DFT results

Compound; Space group; Functional; Cell volume per atom [Å3/atom]; observed
Cu3SbS4; P-43m; GGA-PBEsol; 19.0; Cu3SbS4 (I-42m): volume = 19.55 Å³/atom (diffraction)
BiSbO3; Pna21; r²SCAN; 17.7; -
BaAgSi2P3; P2_1/m; GGA-PBEsol; 22.0; -
In2Al5P7; R3m; r2SCAN+D4; 21.7; -
NbPtCu; P-6m2; r²SCAN; 14.8; -
ZrNbAl2Ga2; Imm2; HSE; 16.3; -
Ta3NbCo4Si4; P-43m; r²SCAN; 14.6; -
Ta3NbNi2; Fmm2; OFR2; 15.3; -